PBE run on ordered In0.5Ga0.5Te (I222), +1% uniaxial deformation along [100] finished: first-shell Ga bond distance (max.) = 3.641 Å, average strain perpendicular to the loading direction = -0.258 %
vdW-DF2 run on ZnSiO3 (zinc metasilicate) (C2/m), ε_biax = -2.4% in the (010) plane finished: V/N = 10.0 Å^3/atom; vs measured: unstrained ZnSiO3 (C2/c): volume = 11.05 Å³/atom (diffraction)